At the DFT-PBEsol level, thallium tin fluoride (Tl₂SnF₆) (P3̄m1) shows a calculated bandgap energy of 4.04 eV. According to PET-MAD-S 1.6 (machine-learned potential), Al₂B₂N₃P (Cm) has an enthalpy of formation of -0.88 eV atom⁻¹. At the DFT-PBE level, Al₄AsP₃ (P4̄3m) shows a calculated smallest direct gap of 1.315 eV. At the rVV10 level, ferrous chloride (C2/m) (at the lattice parameters of MnCl₂) shows an average nearest-neighbor distance ⟨d_NN⟩ of 2.506 Å and an average distance from the Fe site to its 6 nearest neighbors of 2.516 Å. When Co (Fm-3m) is measured, the volume is 11.13 Å³/atom (291 K, diffraction). According to PET-OMat-S (machine-learned potential), cobalt (Fm3̄m) (initially FCC) has a volume per atom of 10.9 Å³ per atom. At the MACE-MPA-0+D3(BJ) (machine-learned potential) level, NaLiS2 (P-3m1) shows a VRH shear modulus G of 11.35 GPa, a VRH-averaged elastic modulus E of 30.58 GPa, a max. Γ phonon freq. (computed cell) of 444.5 1/cm, an energy difference ΔE with respect to the P63/mmc ordered configuration of 44.45 meV per atom, a VRH Poisson's ratio of 0.347 and a speed of sound (longitudinal, polycrystalline) of 4.789 km s⁻¹. At the DFT (LDA) level, Cr₂Nb₂C₃Si (P3m1) shows a volume per atom of 10.6 Å³ per atom. When HfSiO4 (I41/amd) is measured, the formation enthalpy is -2050 kJ/mol, or -3.542 eV/atom (powder, 298 K, drop solution calorimetry). At the MACE-MPA-0 (machine-learned potential) level, hafnium silicate (Cmmm) shows an enthalpy of formation of -3.10 eV atom⁻¹. According to rigid-ion Morse (force field), strontium calcium oxide (SrCaO₂) (R3̄m) has a C44 of 70.92 GPa. According to HSE06@PBE, MgSiAs₂O₈ (Amm2) has a calculated bandgap energy of 4.16 eV. According to PBE+D3(BJ), O3-nickel dioxide (+2.4% biaxial strain in (0001), no Poisson relaxation) has a hole eff. mass (directional harmonic avg.) of 3.863 mₑ, an E_strained − E_unstrained of 13.04 meV per atom and a mean in-plane stress (negative in compression) of 8.010 GPa. At the DFT-PBE level, CrW₂CN₂ (Amm2) (uniaxially strained by +0.5% along [100]) shows a volume per atom of 9.7 Å³ per atom. At the WC level, intermetallic VGa₂ (P6₂22) (remark: doubtful: it includes the strain energy of another functional's geometry) shows an enthalpy of formation of -0.04 eV atom⁻¹. At the DFT-PBEsol level, LuSbAs (C2) shows a calculated bandgap energy of 0.00 eV. At the rVV10 level, Pb₂OSe (P4̄m2) (at the lattice parameters of Pb₂OS) (remark: without LO-TO splitting) shows a maximum zone-center phonon frequency (no LO-TO splitting) of 174 1/cm. According to PBE+D3(BJ), NbTaS2Se2 (P3m1) (+3% biaxial strain in the (0001) plane, other dimensions held) has an average nearest-neighbor distance ⟨d_NN⟩ of 2.530 Å, a shortest S nearest-neighbour distance of 2.476 Å and a first-shell S bond distance (max.) of 2.484 Å.